Calculated properties

GdPdGe [P-62m] by MACE-MPA-0 (machine-learned potential) => bulk modulus K 88 GPa
Ga2AlAs2P [Imm2] by PBEsol => bulk modulus K 75 GPa
Ru2PtNiAl4 [P4mm] by PET-OMat-S (machine-learned potential) => bulk modulus K 181 GPa
Au2AlInO4 [R-3m] by PBEsol => bulk modulus K 158 GPa
IrIn2 [Fm-3m] by MACE-MPA-0 (machine-learned potential) => bulk modulus K 95 GPa
Zr3Ni2Cu [P4/mmm] by SevenNet-0 (machine-learned potential) => bulk modulus K 116 GPa
TaP [Fm-3m] by r²SCAN => bulk modulus K 194 GPa [experimental value: TaP (I41md): bulk modulus 225 GPa (synchrotron XRD in a diamond anvil cell)]
VRh [P4/mmm] by r²SCAN => bulk modulus K 254 GPa